ordered Ga0.5Al0.5N (P3m1, No. 156); PBE+rVV10L; volume per atom 11.1 A^3/atom
Nb2CSi (Pmmn); MACE-MPA-0 (machine-learned potential); volume per atom 14.0 A^3/atom
ordered Ga0.75Al0.25N (Amm2, No. 38), uniaxial [010] strain of +2%; GFN1-xTB (tight binding); volume per atom 12.9 A^3/atom
Ru2Cu5Al5 (R3), +2% biaxial strain in the (0001) plane; PET-OMat-S (machine-learned potential); volume per atom 13.9 A^3/atom
SrAgAs (P63/mmc, No. 194); PBEsol; volume per atom 24.1 A^3/atom [experiment: volume = 24.55 Å³/atom (diffraction)]
GeSi5 (Imm2, No. 44), uniaxial [001] strain of +3%; PBEsol; volume per atom 20.8 A^3/atom
Li2Ga2SSe3 (P3m1, No. 156); PBE+D3(BJ); volume per atom 19.1 A^3/atom
2H-Si0.5Ge0.5, uniaxial [1-100] strain of -0.75%; PBEsol; volume per atom 21.1 A^3/atom
MnFe7B4 (Cmm2), +2.4% biaxial strain in the (001) plane; MACE-MPA-0 (machine-learned potential); volume per atom 9.3 A^3/atom
HfZr2SiO8 (P-42m, No. 111), pressurized to 7.5 GPa; CHGNet 0.3.0 (machine-learned potential); volume per atom 10.5 A^3/atom
TcN (P63/mmc, No. 194); r2SCAN; volume per atom 9.6 A^3/atom
ordered Hf0.75Zr0.25O2 (P1, No. 1); MACE-MPA-0 (machine-learned potential); volume per atom 11.4 A^3/atom
ordered PbS0.5Se0.5 (Pmm2, No. 25); PBEsol; volume per atom 27.0 A^3/atom
Li2W3O9 (P-3m1); PBEsol; volume per atom 12.2 A^3/atom
MgZn3F8 (Immm); PET-MAD-S 1.6+D3(BJ) (machine-learned potential); volume per atom 11.3 A^3/atom
NaTl-type LiCd; PBEsol; volume per atom 18.1 A^3/atom
Sn2Ge5Si5 (P3m1, No. 156), uniaxial [11-20] strain of +3%; MACE-MPA-0 (machine-learned potential); volume per atom 24.2 A^3/atom
3C-Ag; EAM (force field); volume per atom 17.1 A^3/atom [experiment: volume = 17.06 Å³/atom (diffraction)]
TiIn3O6 (R3), +3.6% uniaxial strain along [11-20]; SevenNet-l3i5 (machine-learned potential); volume per atom 12.9 A^3/atom
BaSrRu2O6 (Amm2), +0.5% biaxial strain in the (010) plane; SevenNet-l3i5 (machine-learned potential); volume per atom 13.2 A^3/atom
α-SnO; PBE+rVV10L; volume per atom 17.9 A^3/atom [experiment: volume = 17.48 Å³/atom (diffraction)]
Sn2CGe (Pm, No. 6); MACE-MPA-0 (machine-learned potential); volume per atom 20.3 A^3/atom
GaInY2N4 (P2/m, No. 10); LDA; volume per atom 12.5 A^3/atom
hexagonal ZnSe; PBEsol; volume per atom 22.4 A^3/atom [experiment: volume = 22.39 Å³/atom (diffraction)]
Zn2CdO3 (Cmc21, No. 36), (001) in-plane biaxial strain of +3%; PBE; volume per atom 14.0 A^3/atom
CoNi4Si10 (Immm, No. 71), (001) in-plane biaxial strain of -1.2%; PET-OMat-S (machine-learned potential); volume per atom 13.0 A^3/atom
Cr3TiSi4 (R3, No. 146); MACE-MPA-0 (machine-learned potential); volume per atom 13.1 A^3/atom
GaAlNP (P3m1, No. 156); PBEsol; volume per atom 15.0 A^3/atom
K5AuCS (R3m, No. 160); PBE+D3(BJ); volume per atom 36.2 A^3/atom
SiC (Pmm2), -1.2% biaxial strain in the (010) plane; GFN1-xTB (tight binding); volume per atom 11.2 A^3/atom [experiment: unstrained SiC (R3m): volume = 10.36 Å³/atom (diffraction)]
MgZnHf2O6 (R3, No. 146), (0001) in-plane biaxial strain of -1.6%; r2SCAN; volume per atom 11.2 A^3/atom
TaMoSe4 (P-6m2), +2% uniaxial strain along [11-20]; PBE+D3(BJ); volume per atom 20.8 A^3/atom